orthorhombic AuLu2Mg3Pd2Y (space group Amm2) | hybrid DFT (HSE06) | theoretical band gap 0.0 eV
cubic Nb (space group Pm-3n) | DFT (r2SCAN) | Poisson's ratio (Hill average) 0.478 | longitudinal speed of sound in a polycrystal 4.660 km/s | transverse speed of sound in a polycrystal 0.956 km/s | elastic Debye temperature 123.1 K; vs expt.: Nb (Im-3m): longitudinal speed of sound = 4.92 km/s (polycrystal, 293 K), transverse speed of sound = 2092 m/s, or 2.092 km/s (293 K); Nb (bcc, Im-3m): Poisson's ratio = 0.397 (298 K), Debye temperature = 275 K (298 K)
W2Mo2SeTe7 (space group P3m1), +1% uniaxial strain along [1-100] | hybrid DFT (HSE06) | theoretical smallest direct gap 0.782 eV | hole mass (harmonic mean over directions) 1.260 m_e
Sn5Ge3O8 (space group P4mm), +1.5% biaxial strain in the (001) plane | r2SCAN+rVV10 | volume 16 Å³ per atom
Cu3PS4 (space group I-42m) | DFT-PBEsol | shear modulus (Hill average) 36.46 GPa | Young's modulus (Hill average) 96.81 GPa | elastic constant C11 125.3 GPa | elastic constant C12 75.98 GPa | elastic constant C13 79.19 GPa
Pd8CuAg (space group P4/m) | MACE-MPA-0 (machine-learned potential) | volume 15 Å³ per atom
orthorhombic HfSi4Ta2Ti (space group Pmmm) | hybrid DFT (HSE06) | theoretical band gap 0.0 eV
monoclinic GeSi8Sn3 (space group Cm) | DFT (r2SCAN) | formation energy 0.2 eV per atom
face-centered cubic Zr | AM05 | volume 22 Å³ per atom; vs expt.: Zr (Im-3m): volume = 23.72 Å³/atom (diffraction)
cubic ordered HgS0.25Te0.75 (space group P-43m) | DFT (r2SCAN) | volume 33 Å³ per atom
tetragonal Cu8Pt (space group I4/mmm) | DFT (r2SCAN) | volume 12 Å³ per atom
triclinic C10H6Te2 (space group P-1), -2.4% (001) biaxial strain | HSE06+D3 | lattice constant a 5.672 Å | lattice constant b 7.945 Å | lattice constant c 10.49 Å | density 2.783 g/cm³ | mean distance to the nearest neighbour 1.260 Å | shortest distance from H to its first shell of neighbours 1.080 Å